Formula	Space group	Case	Theory	Remark	Result	experimental value
chalcopyrite cadmium silicon diarsenide	-	-	HSE06	-	calculated bandgap 1.44 eV	band gap 1.55 eV
calcium lead selenide (Ca3PbSe4)	R-3m	-	r2SCAN	-	r2SCAN electronic dielectric constant 6.32	-
Gd4AsSe3	I4/mmm	-	r2SCAN	-	maximum atomic magnetic moment μ_max 7.05 μ_B; μ0M 0.00 T; absolute spin polarisation at the Fermi level 0.00 %; magnetic energy difference ΔE = E_other − EFM (lowest-energy other order) -37 meV per magnetic atom	-
GaZnAsS	R3m	-	strained cells' levels (r2SCAN, without spin-orbit coupling)	-	CBM deformation potential E_def 6.9 eV	-
intermetallic Sm2Ir2Cu	Immm	-	r2SCAN	-	density 12.35 g cm⁻³; E_hull (compound itself excluded from the hull) -6 meV per atom; DOS at EF 0.58 per eV per atom	-
Ga4Se3S	P63mc	-	strained cells' levels (r2SCAN, without spin-orbit coupling)	-	hole deformation potential Ξh 3.2 eV	-
cristobalite-type boron arsenate	-	-	r2SCAN+rVV10	-	V/N 11.2 Å3/atom	volume 11.26 Å³/atom (diffraction)
triclinic CaGe2O5	-	-	r2SCANh	-	high-frequency dielectric constant ε∞ 3.40; minimum optical phonon frequency at q = 0 103 cm⁻¹; highest Γ-point phonon frequency including LO–TO splitting 896 cm⁻¹	-
NaZr2AsTe2	R-3m	-	r2SCAN	-	bulk modulus K 57 GPa	-
G-phase Ni16Sc6Ge7	-	-	r2SCAN	the magnetic order is undecided	total magnetic moment per atom 0.03 μB/atom	-
ilmenite NaBiO3	R-3	-	r2SCAN+U	-	fully quasiharmonic direction-averaged coefficient of linear thermal expansion at 300 K (r²SCAN+U) 17.6 ×10⁻⁶ K⁻¹; absolute ratio of negative- to positive-Grüneisen mode contributions to thermal expansion at 300 K, calculated with r²SCAN+U 0.00 %; lowest eigenvalue α_min of the thermal expansion tensor (r2SCAN+U, T = 300 K) 9.2 ×10⁻⁶ K⁻¹; r2SCAN+U maximum principal thermal expansivity at 300 K 29.9 ×10⁻⁶ K⁻¹	-
SnHgGeAsP	Pm	(012) face	r2SCAN	-	surface energy 0.55 J/m²	-